First-principles data

| formula | symmetry | system | experimental value | theory | elastic constant C33 [GPa] | elastic constant C44 [GPa] | isotropic Poisson ratio (VRH) | isotropic aggregate VP [km/s] | transverse wave speed cT in a polycrystalline solid [km/s] | Debye characteristic temperature from elastic data [K] |
|---|---|---|---|---|---|---|---|---|---|---|
| Ca6SiGeO2 | P4/mmm | - | - | HSE06 | 136.8 | 55.38 | 0.164 | 6.802 | 4.313 | 512.8 |
| H4PdSr2 | I4/mmm, tetragonal | lattice parameters set to Ca2PdH4 values | - | SOGGA11 | 96.03 | 31.52 | 0.291 | 4.552 | 2.471 | 348.5 |
| C40 TaSi2 | P6422 | - | C33 467.7 GPa (resonant ultrasound spectroscopy), C44 143.7 GPa (resonant ultrasound spectroscopy), Poisson's ratio 0.1892 (single crystal, resonant ultrasound spectroscopy), Debye temperature 552 K (from elastic constants by resonant ultrasound spectroscopy) | r²SCAN | 492.1 | 149.2 | 0.186 | 6.667 | 4.143 | 558.4 |
| W3In | P4/mmm | - | - | HISS | 285.0 | 145.0 | 0.287 | 4.667 | 2.549 | 329.8 |